Calculated properties

A sheet of HfZrTaS6 (+3% biaxial strain in its plane) was studied in DFT-PBEsol, where its DOS near E_F (about ±0.2 eV) equals 0.408 states/eV per atom.

Within DFT-r2SCAN, orthorhombic CdZn3O4 (space group Amm2) (on the lattice of MgZn3O4) is found to have an average electron effective mass of 0.17 m0.

Within PET-OMat-S+D3(BJ) (machine-learned potential), Ga3PAs2 (space group P63mc) is found to have an atomic volume of 22.0 Å³ per atom.

Within RPBE, Pb5S3Se2 (space group R-3m) (+1.5% biaxial strain in the (0001) plane) is found to have a calculated minimum vertical band gap of 0.654 eV.

Within DFT-r2SCAN, orthorhombic Fe3CoB2 (space group Fmm2) (+2.4% uniaxial strain along [010]) is found to have a DOS near E_F (about ±0.2 eV) of 0.516 states/eV per atom, an electron spin polarization in an energy window around E_F of -58.56 % and a maximum local spin moment of 2.568 Bohr magnetons.

Within DFT-PBEsol, monoclinic LuNbO4 (space group P2/c) (+1.5% biaxial strain in the (001) plane, other dimensions held) is found to have a calculated minimum vertical band gap of 3.623 eV.

Within HSE06@PBE, orthorhombic AlB5N6 (space group Amm2) is found to have a calculated energy band gap of 3.90 eV.

Within PET-OMat-S (machine-learned potential), perovskite RbMnF3 (space group Pm-3m) is found to have an atomic volume of 16.0 Å³ per atom.

Within PET-OMat-S (machine-learned potential), trigonal AgNiSb2 (space group P-3m1) is found to have a Voigt–Reuss–Hill shear modulus of 28.48 GPa, an E_VRH of 76.49 GPa, a stiffness matrix element C11 of 115.5 GPa, a stiffness matrix element C12 of 63.28 GPa, a stiffness matrix element C13 of 59.71 GPa and a stiffness matrix element C33 of 135.5 GPa.

orthorhombic GeSi2O6 (space group C222) was studied in HSE06@PBE, where its calculated minimum vertical band gap equals 6.737 eV.

Within DFT-PBEsol, monoclinic V2NPO (space group P2/m) is found to have an a-axis lattice constant of 5.198 Å, a cell length b of 2.546 Å, a c of 6.000 Å, a calculated density of 3.737 g/cm^3, an avg. NN distance r_NN of 2.024 Å and a ∠(a, c) of the conventional cell of 114.3 degrees.

Within HSE06@PBE, a 2D slab of ZrSnS4 (+3% uniaxial strain in its plane, at right angles to a shortest lattice vector, other dimensions held) is found to have an ionization energy of 7.13 eV.

Within DFT (LDA), tetragonal PtAgRu4 (space group P4/mmm) (remark: doubtful: it includes the strain energy of another functional's geometry) is found to have a ΔE_f of 1.48 eV per atom.

tetragonal MgVPCl (space group P4/mmm) was studied in DFT-PBE, where its a-axis lattice constant equals 3.725 Å, its c equals 5.115 Å, its calculated density equals 3.314 g/cm^3, its avg. NN distance r_NN equals 2.558 Å, its shortest Cl nearest-neighbour distance equals 2.558 Å and its maximum distance from Cl to its first-shell neighbors equals 2.634 Å.

Fe3CoPd4Ni4 (space group Pmm2) was studied in DFT-r2SCAN, where its magnetic moment equals 1.32 Bohr magnetons per atom.

Within DFT-PBEsol, spinel Co3O4 (-1.5% biaxial strain in the (111) plane) (remark: not the ground state) is found to have an atomic volume of 8.9 Å³ per atom. Measurements on unstrained Co3O4 (Fd-3m) find a volume of 9.43 Å³/atom (301 K, diffraction).

A 2D slab of WSe2 was studied in HSE06@PBE, where its calculated energy band gap equals 2.02 eV.

monoclinic SeS2 (space group C2) (+2% biaxial strain in the (010) plane, other dimensions held) was studied in PBE+D3(BJ) (remark: without LO-TO splitting), where its top zone-centre optical mode equals 432 cm^-1.

Within DFT-HSE06, rhombohedral InGaPAs (space group R3m) is found to have a calculated energy band gap of 1.15 eV.

Within SevenNet-0 (machine-learned potential), alpha-GaPO4 (+1.2% biaxial strain in the (0001) plane) is found to have a ΔE vs. the undeformed cell of 0.771 meV per atom and a mean in-plane stress σ_∥ (positive = tensile) of 0.739 GPa.

Within LDA+SOC, rammelsbergite (NiAs2) (space group Pnnm) (-0.8% biaxial strain in the (001) plane) is found to have a DOS near E_F (about ±0.2 eV) of 0.386 states/eV per atom.

monoclinic AlTaO4 (space group C2/m) (-0.5% uniaxial strain along [010]) was studied in DFT-PBE, where its harmonic mean of the directional hole effective masses equals 2.857 m0, its ΔE vs. the undeformed cell equals 0.305 meV per atom and its longitudinal stress in uniaxial tension (+) or compression (−) equals -1.403 GPa.

Within DFT-PBEsol, In3Ga2Sb5 (space group R3m) (+1.5% biaxial strain in the (0001) plane) is found to have an a-axis lattice constant of 4.564 Å, a c of 54.71 Å, a calculated density of 5.515 g/cm^3, an avg. NN distance r_NN of 2.735 Å, a shortest In nearest-neighbour distance of 2.808 Å and a maximum distance from In to its first-shell neighbors of 2.825 Å.

Within PET-OMat-S (machine-learned potential), monoclinic PtPdGeSi (space group Pm) is found to have a compression modulus of 140 GPa.

Within DFT-HSE06, triclinic YTaBr7Cl (space group P1) is found to have a calculated minimum vertical band gap of 2.451 eV.

Within DFT-PBEsol, tetragonal BaCaCr2O6 (space group P4/mmm) (-3% biaxial strain in the (001) plane, other dimensions held) (remark: not the ground state) is found to have an avg. NN distance r_NN of 2.006 Å, a shortest Ca nearest-neighbour distance of 2.575 Å and a maximum distance from Ca to its first-shell neighbors of 2.626 Å.

Within PET-OMAD-S (machine-learned potential), rhombohedral CdPbSSe (space group R3m) (-1% biaxial strain in the (10-10) plane) is found to have a ΔE vs. the undeformed cell of 1.439 meV per atom and a mean in-plane stress σ_∥ (positive = tensile) of -0.969 GPa.

Within PBE+D3(BJ), monoclinic Mg2CdCl6 (space group C2/m) is found to have a Voigt–Reuss–Hill shear modulus of 11.65 GPa, an E_VRH of 29.76 GPa and a VRH Poisson's ratio of 0.277.

Within DFT-PBEsol, orthorhombic TiTaNi2Al4 (space group Pmm2) (+1.5% shear strain between [001] and [010]) is found to have an avg. NN distance r_NN of 2.545 Å, a shortest Al nearest-neighbour distance of 2.437 Å and a maximum distance from Al to its first-shell neighbors of 3.215 Å.

Within optB88-vdW, GePbCSn (space group Pmm2) is found to have an atomic volume of 25.1 Å³ per atom.

Within MACE-MPA-0 (machine-learned potential), orthorhombic Na2NiO2 (space group Immm) is found to have an atomic volume of 13.4 Å³ per atom. When Na2NiO2 (Cmc21) is measured, the volume is 11.84 Å³/atom (diffraction).

Within PET-MAD-S 1.6+D3(BJ) (machine-learned potential), In4Te2SeS (space group P3m1) is found to have a stiffness matrix element C44 of 10.02 GPa.